Computed values

| Compound | Space group | Case | expt. | Theory | Remark | Conduction-band effective mass [mₑ] |
|---|---|---|---|---|---|---|
| AlBN₂ | P6̄m2 | external pressure of 1 GPa | - | PBE+D3 | - | 0.71 |
| SnSiO₄ | Pmma | external pressure of 6 GPa | - | DFT (r2SCAN) | - | 0.58 |
| TiHfPb₂S₆ | Amm2 | - | - | DFT-PBEsol | - | 0.44 |
| Zn₂Hg₃BeS₆ | Cm | - | - | GLLB-SC | - | 0.14 |
| InAl3P2As2 | R3m | -0.75% biaxial strain in the (0001) plane | - | DFT-PBE | - | 0.34 |
| Al₂SeS | P6̄m2 | - | - | vdW-DF | - | 0.58 |
| Ga₄B₃P₇ | Cm | ε_[001] = -1.5%, uniaxial | - | DFT-PBE | - | 0.35 |
| KSrCO3F | P-6m2 | +1.5% uniaxial strain along [0001] | - | PBE+D3(BJ)-ATM | - | 0.61 |
| ZrPbO₃ | P4mm | - | - | DFT-PBE | - | 0.32 |
| InLiO₂ | P6₃/mmc | - | - | DFT-PBEsol | - | 0.32 |
| InScN₂ | R3̄m | - | - | DFT-PBEsol | - | 0.69 |
| ZnTe | P6₃mc | ε_[112̄0] = +0.75%, uniaxial | unstrained ZnTe (F-43m): electron mass = 0.13 m_e | DFT-PBEsol | - | 0.09 |
| BiAlO3 | R3m | +3% biaxial strain in the (0001) plane, other dimensions held | - | DFT-PBEsol | - | 0.34 |
| GeSi₅N₈ | Pm | (001) in-plane biaxial strain of -1.2% | - | DFT-PBE | - | 0.47 |
| WMo2S4Se2 | P3m1 | - | - | GFN1-xTB (tight binding) | doubtful: it relaxed to a cell whose proportions differ from the given one's by over 8% | 0.84 |
| MoWO₆ | Amm2 | external pressure of 6 GPa | - | DFT-PBE | doubtful | 0.43 |
| BiSbSe₃ | - | two-dimensional crystal | - | DFT (r2SCAN) | - | 0.13 |
| SnHfSiGeO₈ | I4̄m2 | - | - | DFT-PBE | - | 0.35 |
| In₅P₄As | I4̄m2 | - | - | DFT (r2SCAN) | - | 0.06 |
| TiZrBa₂O₆ | Amm2 | +3% biaxial (001) strain at constant perpendicular cell length | - | DFT-PBE | - | 1.24 |
| Zn₅SSe₃Te | Imm2 | - | - | RPBE | - | 0.10 |
| AlInSb₂ | P3m1 | - | - | DFT (r2SCAN) | - | 0.09 |
| AlB₃N₄ | Amm2 | - | - | rVV10 | - | 0.92 |
| Zr₂Se₃S | - | two-dimensional crystal, in-plane strain: +3%, biaxial | - | DFT-PBEsol | - | 0.45 |
| K2NiF4-type ZrSr₂O₄ | - | +2.4% biaxial (001) strain at constant perpendicular cell length | - | revTPSS | doubtful | 0.55 |
| Ge₅Si₁₁ | Pm | (001) in-plane biaxial strain of -1% | - | DFT-PBEsol | doubtful: the gap is so narrow that the bands may be inverted | 0.26 |
| TiSi₃O₈ | P4̄m2 | ε_[001] = +2%, uniaxial | - | DFT (r2SCAN) | doubtful | 3.69 |
| SnSrLi₂S₄ | I4̄2m | external pressure of 3 GPa | - | DFT (r2SCAN) | - | 0.75 |
| Al₂Y₅LaO₁₂ | Cm | - | - | DFT-PBE | - | 0.51 |
| ZrCs₂Br₃I₃ | R3m | (0001) in-plane biaxial strain of +2% | - | DFT (r2SCAN) | doubtful | 1.64 |
| Zn₅HgS₆ | P3m1 | - | - | PBE+D3 | - | 0.15 |
| SiGe₃O₈ | Immm | - | - | MS2 | - | 0.27 |